orthorhombic ZrCuPdAu [Pmmm, No. 47]
functional: r2SCAN+SOC
volume per atom: 17 Å^3/atom

rhombohedral AuBiTe₂ [R3̄m, No. 166]
functional: r²SCAN
volume per atom: 29 Å^3/atom

RbNa2AgSO [Pmn21]
functional: LDA
volume per atom: 22 Å^3/atom

rhombohedral ordered ZnZr₀.₅Ti₀.₅O₃ [R3, No. 146]
functional: r²SCAN
volume per atom: 11 Å^3/atom

tetragonal Ta₃Tl [P4/mmm, No. 123], at a pressure of 4.5 GPa
functional: HSE06
volume per atom: 18 Å^3/atom

orthorhombic GaAsO₄ [C222₁, No. 20]
functional: r²SCAN
volume per atom: 15 Å^3/atom
lab value: GaAsO4 (P3121): volume 13.61 Å³/atom (173 K, diffraction)

triclinic SnPb₂O₄ [P1, No. 1]
functional: rVV10
volume per atom: 18 Å^3/atom

tetragonal TiRhAl₅ [P4/mmm, No. 123]
functional: OFR2
volume per atom: 16 Å^3/atom